First-principles data

formula, space group, system, functional, remark, result, experiment
Cu₃Pt, Pm3̄m, "substitutional Re impurity at the Cu site, 1-in-24 replacement", DFT-HSE06, -, density of states N(E) averaged over approximately EF ± 0.4 eV 0.245 states/eV per atom, -
Al₃PAsSb, C222₁, -, DFT-PBEsol, -, longitudinal acoustic velocity (polycrystalline average) 5.760 km/s; aggregate shear-wave velocity VS 3.219 km/s; Debye temperature (elastic) 370.3 K, -
ZnAg₂I₄, Pmn2₁, "substitutional Ga impurity at the Zn site, 1-in-4 replacement", DFT-r2SCAN, -, ΔE_sub 1.3 eV, -
Ba3ZrFe2O9, P-3m1, "S substituting for O (next to 2 Fe), 11.1% S", GAM, "doubtful: the moment doesn't fit the electron count, so bands are partly filled on this k-mesh", total spin magnetic moment of the cell 8.24 μB; maximum local spin moment 3.442 μB, -
TiMoC2, R3m, "Si substituting for C (site 2 of 2), 3.85% Si", DFT-HSE06, -, density of states N(E) averaged over approximately EF ± 0.4 eV 0.061 states/eV per atom, -
In5AlN3P3, P3m1, "neutral In-on-P antisite (site 3 of 3), 36-atom cell, from the pure elements", SevenNet-0 (machine-learned potential), -, E_f 2.5 eV, -
LiNaH₂S₂, C2, "substitutional As impurity at the S site, 1-in-8 replacement", DFT-HSE06, doubtful, calculated maximum bandgap in the neighbourhood of the Fermi energy 1.437 eV, -
W₂SiN, P2, -, LAK, -, calculated bandgap energy 0.0 eV, -
ScTiAl6, P4/mmm, "neutral Sc-on-Al antisite (next to 8 Al and 4 Ti), 32-atom cell, from the pure elements", TM, doubtful: it includes the strain energy of another functional's geometry, E_f 0.5 eV, -
H-phase AlTi₂N, -, "substitutional As impurity at the Al site, 1-in-8 replacement", DFT-PBEsol, -, ΔE_sub -0.3 eV, -
fergusonite NbGdO₄, -, "substitutional Zr impurity at the Nb site, 1-in-4 replacement", DFT-HSE06, -, calculated maximum bandgap in the neighbourhood of the Fermi energy 4.445 eV; calculated highest occupied to lowest unoccupied eigenvalue gap 0.321 eV; total spin magnetic moment of the cell 27 μB; maximum local spin moment 6.935 μB, "NbGdO4 (C2/c): optical gap 4.93 eV (from a fit that allows for excitons, at an unstated temperature, by diffuse reflectance, on a powder)"
(001)-oriented B1 ZrN surface, -, thickness t = 11.4 Å, DFT-r2SCAN, -, ⟨dNN⟩ 2.254 Å; height difference between the highest and lowest nuclei in the film 9.323 Å; smallest interatomic separation 2.192 Å, -
cubic BaZrO3, Pm-3m, "Cr substituting for Zr, 1 in 8", r²SCAN-L, doubtful: it includes the strain energy of another functional's geometry, ΔE_sub 5.5 eV, -
ZnBaO₂, Pna2₁, -, r²SCAN+D3(BJ), -, cell volume per atom 17 Å³ per atom, ZnBaO2 (P3121): volume 16.84 Å³/atom (diffraction)
Ta2CN, P-6m2, "Ti substituting for Ta (site 1 of 4), 12.5% Ti", DFT-PBEsol, -, density of states N(E) averaged over approximately EF ± 0.4 eV 0.533 states/eV per atom; spin polarization near the Fermi level 1.17 %; total spin magnetic moment of the cell 0.854 μB; maximum local spin moment 0.450 μB, -
RuRhAl12, Amm2, -, HISS, -, density of states N(E) averaged over approximately EF ± 0.4 eV 0.240 states/eV per atom, -